Simulation summary

At the PBE+D3(BJ) level, triclinic cesium strontium bromide (P1) (remark: doubtful) shows a hole mass (harmonic mean over directions) of 1.770 m_e.
At the optB86b-vdW level, tetragonal PbHfO$_2$S (P4/mmm) shows a mean electron effective mass of 0.18 electron masses.
At the DFT (PBEsol) level, monoclinic Hf$_2$ZrS$_2$Se$_4$ (Cm) (remark: doubtful: it includes the strain energy of another functional's geometry) shows a formation energy of -1.4 eV per atom.
At the PBE+D3(BJ) level, monoclinic Mo$_4$S$_5$Se$_3$ (Pm) (Pm ordering, 25% unlike pairs) shows an energy relative to the Pm order with 50% unlike pairs of 4.168 meV/atom.
At the revTPSS level, HfN (P63/mmc) (remark: doubtful) shows a mean Fermi velocity of 5.154 10⁵ m/s.
At the PBE+D3(BJ) level, trigonal WMoS$_3$Te (P3m1) (biaxially strained by -1.5% in the (0001) plane) shows a volume of 18 Å³ per atom.
According to r2SCAN+D3(BJ), cubic trilithium bismuthide has a bulk modulus of 32 GPa.
At the DFT (PBE) level, hexagonal Ti$_3$Si$_3$N$_8$ (P$\bar{6}$) shows a calculated band gap of 2.0 eV.
At the PET-OMat-S (machine-learned potential) level, rhombohedral lithium auride (R$\bar{3}$m) shows an energy relative to the CsCl type structure of 129.9 meV/atom.
According to PBE+D3(BJ), trigonal W$_4$SSe$_7$ (P3m1) (biaxially strained by -2% in the (0001) plane) has a strain normal to the (0001) plane of 0.786 %.
According to DFT (PBEsol), a freestanding sheet of titanium tin sulfide TiSnS$_4$ (remark: doubtful) has a work function of 6.4 eV.
At the DFT (LDA) level, ZnSe (P4/nmm) (remark: doubtful: it includes the strain energy of another functional's geometry) shows a formation energy of -0.5 eV per atom. In the lab, ZnSe (F-43m) shows a formation enthalpy of -164.54 kJ/mol, or -0.85267 eV/atom (298 K).
According to optB86b-vdW, cubic perovskite calcium titanium oxide has a volume of 12 Å³ per atom. Experimentally, CaTiO3 (Pnma) has a volume of 11.18 Å³/atom (298 K, diffraction).
According to PBE+D3(BJ), monoclinic Re$_4$S$_3$Se$_3$Te$_2$ (Pm) has a mean distance from the Re site to its 6 nearest neighbours of 2.540 Å.
At the DFT (PBEsol) level, rhombohedral lanthanum platinum silicide LaPt$_2$Si (R$\bar{3}$m) shows a volume of 20 Å³ per atom.
According to PET-OMat-S (machine-learned potential), orthorhombic HgZn$_3$Se$_2$Te$_2$ (Pmm2) (biaxially strained by +1% in the (001) plane) has an energy relative to the unstrained cell of 0.968 meV/atom and a mean in-plane stress, positive in tension of 0.547 GPa.
At the r2SCAN+D3(BJ) level, monoclinic Sn$_2$Pt$_2$S$_7$Se (Cm) (+1.5% axial strain in the [100] direction) shows a lattice constant a of 13.37 Å, a lattice constant b of 3.613 Å, a lattice constant c of 12.47 Å, a density of 5.888 g/cm³, a mean distance to the nearest neighbour of 2.452 Å and a shortest distance from Pt to its first shell of neighbours of 2.387 Å.
At the DFT (PBEsol) level, monoclinic SiSn (Cm) (biaxially strained by +1% in the (100) plane) shows a density of states within about 0.2 eV of the Fermi level of 0.064 states/eV per atom, an energy relative to the unstrained cell of 2.060 meV/atom and a mean in-plane stress, positive in tension of 1.261 GPa.
According to DFT (PBEsol), CaTiPd4P4 (C2/m) has a calculated band gap of 0.0 eV.
According to PW91, fcc iridium (Fm$\bar{3}$m) has a density of states within about 0.2 eV of the Fermi level of 0.900 states/eV per atom and a mean Fermi velocity of 8.006 10⁵ m/s.
According to MACE-MPA-0 (machine-learned potential), monoclinic barium hafnium titanium oxide Ba$_3$HfTi$_2$O$_9$ (Cm) (biaxially strained by -1.5% in the (001) plane) has an energy relative to the unstrained cell of 5.426 meV/atom and a mean in-plane stress, positive in tension of -4.340 GPa.
According to DFT (PBE), pyrite-type PdS2 (Pa-3) has a volume of 18 Å³ per atom. In the lab, PdS2 (Pbca) shows a volume of 18.99 Å³/atom (diffraction).
According to PBE+D3(BJ), Hf3S3Te2Se (P31m) (-2% uniaxial strain along [11-20]) (remark: doubtful) has a density of states within about 0.2 eV of the Fermi level of 0.137 states/eV per atom.
According to DFT (LDA), rhombohedral PbSnSeTe (R3m) (biaxially strained by -2.4% in the (0001) plane) has an energy relative to the unstrained cell of 8.331 meV/atom and a mean in-plane stress, positive in tension of -1.988 GPa.